r2SCAN predicts that Cs2(CN)(N3) (#62) has a maximum zone-center phonon frequency without the nonanalytic correction of 2131 cm⁻¹, a phonon frequency ω of the strongest Raman-active mode with 120 < ω < 400 cm⁻¹ of 147 cm⁻¹, a Raman efficiency of the most intense line between 120 and 400 cm⁻¹ of 220.9 10⁻⁹ per cm and steradian, a Raman efficiency summed over all non-longitudinal modes between 120 and 400 cm⁻¹ of 471.3 10⁻⁹ per cm and steradian and a peak area of the strongest Raman mode in the 120–400 cm⁻¹ region normalized to the area of the entire spectrum of 28 %.

r²SCAN+rVV10 predicts that t-barium tin tetrafluoride has a maximum zone-center phonon frequency without the nonanalytic correction of 457 cm⁻¹, a phonon frequency ω of the strongest Raman-active mode with 120 < ω < 400 cm⁻¹ of 147 cm⁻¹, a Raman efficiency of the most intense line between 120 and 400 cm⁻¹ of 60.1 10⁻⁹ per cm and steradian, a Raman efficiency summed over all non-longitudinal modes between 120 and 400 cm⁻¹ of 95.2 10⁻⁹ per cm and steradian and a peak area of the strongest Raman mode in the 120–400 cm⁻¹ region normalized to the area of the entire spectrum of 20 %. As measured, it has a highest zone-centre phonon of 467 cm⁻¹ (powder, Raman at ambient pressure).

r2SCAN predicts that K2CoCuH6 (#139) has a maximum zone-center phonon frequency without the nonanalytic correction of 1841 cm⁻¹, a ν (strongest IR line) of 1371 cm⁻¹, a fraction of the total IR intensity in the strongest line of 67 %, an IR intensity of the strongest mode of 10419 km/mol per formula unit and a total integrated infrared absorption intensity per unit volume of 141.55 km/mol per Å³.

r2SCAN gives ZnB2S4 (#82) a maximum zone-center phonon frequency without the nonanalytic correction of 680 cm⁻¹, a phonon frequency ω of the strongest Raman-active mode with 120 < ω < 400 cm⁻¹ of 290 cm⁻¹, a Raman efficiency of the most intense line between 120 and 400 cm⁻¹ of 332.4 10⁻⁹ per cm and steradian, a Raman efficiency summed over all non-longitudinal modes between 120 and 400 cm⁻¹ of 657.7 10⁻⁹ per cm and steradian and a peak area of the strongest Raman mode in the 120–400 cm⁻¹ region normalized to the area of the entire spectrum of 39 %.

r2SCAN predicts that LuAlB4 (Cmmm) has a maximum zone-center phonon frequency without the nonanalytic correction of 965 cm⁻¹, a frequency of the lowest-lying optical mode of 115 cm⁻¹ and a r.m.s. frequency √⟨ω²⟩ of the vibrational modes of 546 cm⁻¹.

r²SCAN+rVV10 predicts that demicheleite-(Cl) (bismuth sulfide chloride) has a maximum zone-center phonon frequency without the nonanalytic correction of 304 cm⁻¹, a phonon frequency ω of the strongest Raman-active mode with 120 < ω < 400 cm⁻¹ of 289 cm⁻¹, a Raman efficiency of the most intense line between 120 and 400 cm⁻¹ of 2461.7 10⁻⁹ per cm and steradian, a Raman efficiency summed over all non-longitudinal modes between 120 and 400 cm⁻¹ of 5643.0 10⁻⁹ per cm and steradian and a peak area of the strongest Raman mode in the 120–400 cm⁻¹ region normalized to the area of the entire spectrum of 28 %.

r²SCAN+rVV10 predicts that CsHg5Cl11 (#12) has a maximum zone-center phonon frequency without the nonanalytic correction of 350 cm⁻¹, a phonon frequency ω of the strongest Raman-active mode with 120 < ω < 400 cm⁻¹ of 286 cm⁻¹, a Raman efficiency of the most intense line between 120 and 400 cm⁻¹ of 763.9 10⁻⁹ per cm and steradian, a Raman efficiency summed over all non-longitudinal modes between 120 and 400 cm⁻¹ of 984.7 10⁻⁹ per cm and steradian and a peak area of the strongest Raman mode in the 120–400 cm⁻¹ region normalized to the area of the entire spectrum of 50 %.

r2SCAN gives LuSBr (#59) a maximum zone-center phonon frequency without the nonanalytic correction of 325 cm⁻¹, a phonon frequency ω of the strongest Raman-active mode with 120 < ω < 400 cm⁻¹ of 232 cm⁻¹, a Raman efficiency of the most intense line between 120 and 400 cm⁻¹ of 152.3 10⁻⁹ per cm and steradian, a Raman efficiency summed over all non-longitudinal modes between 120 and 400 cm⁻¹ of 296.6 10⁻⁹ per cm and steradian and a peak area of the strongest Raman mode in the 120–400 cm⁻¹ region normalized to the area of the entire spectrum of 27 %.

r2SCAN gives LaPdH3 (Pm-3m) a maximum zone-center phonon frequency without the nonanalytic correction of 967 cm⁻¹, a frequency of the lowest-lying optical mode of 68 cm⁻¹ and an in-phase vibration frequency of H and its periodic replicas of 761 cm⁻¹.